monoclinic GaPd6Ca2 (C2/m) by r²SCAN → closest atom–atom distance 2.456 angstrom
tetragonal Cu3Au4(100) (I4/mmm), 5.8 Å thick by r²SCAN → average nearest-neighbor distance ⟨dNN⟩ 2.528 angstrom, film thickness measured between the outermost atomic centers 4.471 angstrom, closest atom–atom distance 2.416 angstrom
SnAs (I4mm), neutral As vacancy, 32-atom cell by PBEsol → D(E) averaged from about 0.4 eV below to about 0.4 eV above EF 0.357 states/eV per atom
tetragonal HgTl2SiTe4(001) (I-42m), 10.5 Å thick by HSE06 (remark: doubtful: it includes the strain energy of another functional's geometry) → surface energy 0.55 J/m^2
tetragonal Co4Mn (I4/m) by PBEsol+DMFT → largest persistent d-electron local moment in the paramagnet 2.977 μ_B, highest instantaneous on-site magnetic moment of the d electrons 3.317 μ_B
cubic InAu3 (Pm-3m), neutral interstitial gold, 32-atom supercell by r2SCAN+SOC → D(E) averaged from about 0.4 eV below to about 0.4 eV above EF 0.288 states/eV per atom
monoclinic In2Zn4AsPN8 (Pm) by r²SCAN (remark: doubtful: it includes the strain energy of another functional's geometry) → E_f -0.27 eV/atom
monoclinic HgFeO (C2/m) by PBEsol → cell parameter a 8.828 angstrom, b 3.589 angstrom, unit cell dimension c 6.148 angstrom, crystallographic density Dx 9.543 g/cc, average nearest-neighbor distance ⟨dNN⟩ 2.106 angstrom, β (conventional cell) 103.2 degrees
MgScCu2 (Fm-3m), (110) surface, 4.5 Å film by optB88-vdW → theoretical band-gap energy 0.00 eV
HfNb2Ga3 (P2/m) by PBEsol+DMFT → largest persistent d-electron local moment in the paramagnet 0.073 μ_B, highest instantaneous on-site magnetic moment of the d electrons 1.701 μ_B, quasiparticle mass enhancement 1/Z 1.067
monoclinic zinc tungstate (ZnWO4) (P2/c) by PET-OMAD-S (machine-learned potential) → average volume per atom 10.9 Å³/atom [expt.: volume 11.03 Å³/atom (diffraction)]
Y3Sn7 (Cmmm), (100) surface, 6.5 Å film by r²SCAN (remark: doubtful: the cells may differ in a second way, such as a distortion that only some of them made, so their differences needn't come from the stated change) → average nearest-neighbor distance ⟨dNN⟩ 3.089 angstrom